DFT results

1. Ga2In4N3As3 in Pmm2: DFT-PBEsol cell volume per atom 19.5 Å³/atom
2. chalcopyrite CuInSe2 in I-42d, -1.6% uniaxial strain along [110]: PET-MAD-S 1.6 (machine-learned potential) cell volume per atom 24.5 Å³/atom [experiment: unstrained CuInSe2 (I-42d): volume = 24.29 Å³/atom (diffraction)]
3. Ga₃AlN₃Sb in #8, under biaxial strain of +2.4% in the (001) plane, other dimensions fixed: DFT-PBEsol electronic DOS in a window of about ±0.2 eV centered on the Fermi energy 0.048 states/eV per atom, strain energy Es 14.44 meV atom⁻¹, mean biaxial stress (tension positive) 6.343 GPa
4. CdAs2 in I4122, at 4.5 GPa: DFT-PBEsol bulk modulus K 66 GPa